Simulation summary

Within r2SCAN+rVV10, monoclinic mercury thallium telluride Hg6Tl2Te (C2/c) is found to have an average volume per atom of 28.5 Å³ per atom. Within r2SCAN, Sc5Rh2In4 (Pbam) is found to have a density of 6.56 g/cm³, an energy relative to competing phases of -4 meV per atom, a cohesive energy of 4.46 eV per atom and a density of states at the Fermi energy of 0.45 per eV per atom. Within r2SCAN, the hexagonal Sc2CSb (10-10) surface (P63/mmc) is found to have an E_vac − EF of 3.71 eV. Within r2SCAN+U+rVV10, the (10-1) surface of Cr2O(PO4) (C2/c) is found to have an ionisation energy of 5.01 eV. Within r2SCAN, tetragonal indium molybdenum oxide In31MoO32 (I4mm) is found to have a bulk modulus of 96 GPa. Within r2SCAN, La2NiO4 (I4/mmm) is found to have an average volume per atom of 13.4 Å³ per atom. As measured, La2NiO4 (I4/mmm) has a volume of 13.52 Å³/atom (diffraction). tetragonal calcium mercury selenide Ca3Hg2Se5 (I-4m2) was studied in r2SCAN+rVV10, where its computed bandgap energy equals 1.02 eV. the orthorhombic intermetallic La2Cu3 (010) surface (Cmcm) was studied in the study of adsorption in HSE06 (starting from r2SCAN's structures), where its H adsorption energy (HSE06) equals -0.558 eV. Within HSE06, dolomite-type MgSn(BO3)2 is found to have a computed lowest direct bandgap of 5.93 eV and a computed band-gap energy (incl. SOC) of 5.84 eV. triclinic magnesium vanadium oxide MgVO3 (P-1) was studied in r2SCAN+U, where its highest magnetic moment on any atom equals 0.74 μ_B and its magnetization equals 0.00 T. Within r2SCAN+rVV10, orthorhombic Na2Ca2(CO3)3 (Amm2) is found to have a density of 2.68 g/cm³, an energy relative to competing phases of -10 meV per atom and a cohesive energy of 5.74 eV per atom. Experiment gives it a density of 2.61 g/cm³ (shortite, 298 K, X-ray). tetragonal intermetallic CaMg8Cu4 (I4/mmm) was studied in r2SCAN+rVV10, where its elongation of the equilibrium crystal habit equals 1, its equilibrium morphology flatness equals 1.04, its area fraction of the dominant facet family in the Wulff shape equals 22 %, its mean specific surface energy of the Wulff polyhedron equals 1.058 J m⁻², its ΔEf (5 nm particle) equals 0.094 eV per atom and its equilibrium morphology sphericity equals 0.98. murdochite-type Mg6MnO8 was studied in r2SCAN, where its computed bandgap energy equals 3.35 eV. Within r2SCAN, the triclinic cerium hafnium oxide CeHf3O8 (11-2) surface (P-1) is found to have an ionisation energy of 6.88 eV. rhombohedral BSe (R-3m) (start: r²SCAN) was studied in G0W0@r2SCAN, where its smallest vertical quasi-particle gap at the G₀W₀ level with an r²SCAN reference equals 4.35 eV and its energy of the minimum direct gap above Eg in r²SCAN-based G₀W₀ equals 1.27 eV. monoclinic strontium phosphide SrP3 (C2/m) was studied in r2SCAN, where its density equals 3.34 g/cm³, its energy relative to competing phases equals -34 meV per atom and its cohesive energy equals 3.77 eV per atom. orthorhombic PtSiS (Pca21) was studied in HSE06, where its computed lowest direct bandgap equals 2.41 eV, its computed band-gap energy (incl. SOC) equals 1.89 eV, its density equals 8.79 g/cm³ and its energy relative to competing phases equals -53 meV per atom. tetragonal AgCuHgSiSe4 (I-4) was studied in HSE06, where its average volume per atom equals 24.3 Å³ per atom. A neutral O monovacancy in hexagonal ZrO (P-62m) was studied in r2SCAN, where its vacancy-induced Δμ_tot equals 0.00 μ_B. orthorhombic lanthanum iridium oxide La2IrO6 (P212121) was studied in r2SCAN, where its computed bandgap energy equals 0.96 eV. monoclinic In15WSe16S8 (Cm) was studied in r2SCAN+rVV10, where its average volume per atom equals 32.7 Å³ per atom. Within r2SCAN+U, triclinic vanadium oxide V3O5 (P-1) is found to have a ΔHf of -2.52 eV per atom. Measurements on V3O5 (P2/c) find a formation enthalpy of -1942.7 kJ/mol (298 K). rhombohedral samarium silver selenide SmAg3Se3 (R-3) was studied in r2SCAN+rVV10 (remark: 4f moments left out), where its net spin moment equals 0.00 μB per atom. Within r2SCAN, tetragonal rubidium barium manganese arsenide RbBaMn4As4 (P4/mmm) is found to have a lowest E_f (antisite pair) of -0.11 eV.